Simulation summary

Q: What does DFT-HSE06 give for CaNiPd3O8 (R-3m, no. 166)?
A: The maximum absolute local magnetic moment on Ni (atomic-sphere integration) is 1.73 Bohr magnetons.

Q: What does DFT-HSE06 give for K2Cr2SnO6 (C2/m)?
A: The maximum absolute local magnetic moment on Cr (atomic-sphere integration) is 2.51 Bohr magnetons.

Task: estimate the DFT-HSE06 result for Na2NiPdF8 (Cmmm).
Answer: maximum absolute local magnetic moment on Ni (atomic-sphere integration) 1.72 Bohr magnetons

Q: What does DFT-HSE06 give for NaMgMn2O4 (P-1, no. 2)?
A: The maximum absolute local magnetic moment on Mn (atomic-sphere integration) is 4.24 Bohr magnetons.

Q: What does DFT-HSE06 give for NiSe2O5 (C2/c)?
A: The maximum absolute local magnetic moment on Ni (atomic-sphere integration) is 1.74 Bohr magnetons.

Q: What does DFT-HSE06 give for Mn3SnO8 (P2, no. 3)?
A: The maximum absolute local magnetic moment on Mn (atomic-sphere integration) is 2.63 Bohr magnetons.

Task: estimate the DFT-HSE06 result for TlSn2MoF8 (P-1, no. 2).
Answer: maximum absolute local magnetic moment on Mo (atomic-sphere integration) 1.76 Bohr magnetons

Task: estimate the DFT-HSE06 result for RbCaMn2Br8 (P-3, no. 147).
Answer: maximum absolute local magnetic moment on Mn (atomic-sphere integration) 4.29 Bohr magnetons and maximum absolute local magnetic moment on Br (atomic-sphere integration) 0.10 Bohr magnetons

Task: estimate the DFT-HSE06 result for Rb3TlV2Cl9 (C2/m, no. 12).
Answer: maximum absolute local magnetic moment on V (atomic-sphere integration) 2.35 Bohr magnetons

Task: estimate the DFT-HSE06 result for La2TiVO6 (P2_1/c, no. 14).
Answer: maximum absolute local magnetic moment on V (atomic-sphere integration) 2.08 Bohr magnetons

Task: estimate the DFT-HSE06 result for Rb3Na2MgF9 (P-3m1).
Answer: maximum absolute local magnetic moment on F (atomic-sphere integration) 0.43 Bohr magnetons

Q: What does DFT-HSE06 give for Sr3CdIrO6 (R-3c, no. 167)?
A: The maximum absolute local magnetic moment on Ir (atomic-sphere integration) is 0.50 Bohr magnetons.

Experimentally, NiCO3 (R-3c) has an ordered moment of 1.9 μB (for Ni, at 4.5 K, by neutron diffraction, on a powder).
Q: What does DFT-HSE06 give for NiCO3 (Pnma)?
A: The maximum absolute local magnetic moment on Ni (atomic-sphere integration) is 1.74 Bohr magnetons.

Q: What does DFT-HSE06 give for Re2BrCl8 (C2/m, no. 12)?
A: The maximum absolute local magnetic moment on Re (atomic-sphere integration) is 0.99 Bohr magnetons.

Task: estimate the DFT-HSE06 result for CsMo2O3(PO4)2 (P2_1/c, no. 14).
Answer: maximum absolute local magnetic moment on Mo (atomic-sphere integration) 0.42 Bohr magnetons

Q: What does DFT-HSE06 give for Zn3MnO4 (Pmn2_1, no. 31)?
A: The maximum absolute local magnetic moment on Mn (atomic-sphere integration) is 4.08 Bohr magnetons.